Computed values

PBE+D3 run on layered CoLiO2 finished: shear modulus (isotropic average) = 93.1 GPa, isotropic Young's modulus = 233 GPa, Poisson's ratio of a randomly oriented polycrystal = 0.253, elastic constant C11 = 363 GPa, elastic constant C12 = 106 GPa, elastic constant C13 = 73.3 GPa; vs expt.: shear modulus = 80 GPa (pulse-echo ultrasound), Young's modulus = 191 GPa (nanoindentation), Poisson's ratio = 0.24 (pulse-echo ultrasound)
optB86b-vdW run on Au2V (space group Cmcm, no. 63) finished: site-resolved spin magnetic moment of V = 1.86 Bohr magnetons